Calculated properties

## Sr2Zn2SbP3 (space group Imm2)
r2SCAN results
net magnetic moment: 0.00 μB per atom

## InGa2Se2S (space group Cm)
HSE06 results
computed band gap: 1.74 eV

## SnIr₃Sc₃P₂ (space group P6̄2m, hexagonal)
a learned potential, which relaxed it where DFT didn't results
volume, as a learned potential alone relaxes it: 16.17 Å³ per atom
formation energy, as a learned potential alone relaxes it: -1.123 eV per atom
energy above rivals, as a learned potential alone relaxes it: 3 meV per atom

## Ga₂Zr (space group Cmmm, orthorhombic)
r2SCAN results
resistivity at 300 K: 20.5 μΩ cm

## IrLi₃B₂C₂ (space group R3̄m, rhombohedral)
r2SCAN results
formation energy: -0.40 eV per atom

## Al₂PbS₄ (space group Cccm, orthorhombic)
r2SCAN results
mean electron effective mass: 0.72 electron masses

## Nb₂TiGe₂ (space group P4/mbm, tetragonal)
a learned potential, quasi-harmonic to first order, on a structure that the potential relaxed and DFT didn't results
mean linear thermal expansion at 300 K by a learned potential: 7.3 10⁻⁶/K
mean linear thermal expansion from 300 to 1000 K by a learned potential: 7.8 10⁻⁶/K
mean Grüneisen parameter at 300 K by a learned potential: 1.63
thermal pressure coefficient at 300 K by a learned potential: 3.78 MPa/K
thermal expansion along a at 300 K by a learned potential: 7.5 10⁻⁶/K
thermal expansion along b at 300 K by a learned potential: 7.5 10⁻⁶/K

## SrPF₆Cl (space group Pnma, orthorhombic)
r2SCAN results
volume: 15.0 Å³ per atom

## C15 TiFe2 (space group Fd-3m)
r2SCAN results
volume: 13.3 Å³ per atom
measured: TiFe2 (P63/mmc): volume 12.89 Å³/atom (diffraction)

## CoK₂CsO₄ (space group I4̄2m, tetragonal)
r2SCAN+U results
density: 3.56 g/cm³

## Ba₃B₂O₆ (space group R3̄c, rhombohedral)
DD-r2SCANH with spin-orbit coupling results
computed band gap: 7.71 eV

## KAsO₂ (space group Pbcm, orthorhombic)
r2SCAN results
density: 3.37 g/cm³
cohesive energy: 4.02 eV/atom

## HgLi₂I₄ (space group Pmm2, orthorhombic)
r2SCAN with spin-orbit coupling results
band gap with spin-orbit coupling in r2SCAN: 0.58 eV

## cubic RhSi (space group P2₁3, cubic)
PBEsol results
computed band gap: 0.00 eV

## TlCsI₂F₄ (space group R3̄m, rhombohedral)
r2SCAN, of the electrons alone, at long wavelengths results
refractive index: 1.815
birefringence: 0.086

## RuLa₂I (space group P6₃/mmc, hexagonal)
r2SCAN+rVV10 results
highest plasma frequency of any direction: 3.40 eV
ratio of the middle to the lowest plasma frequency: 2.0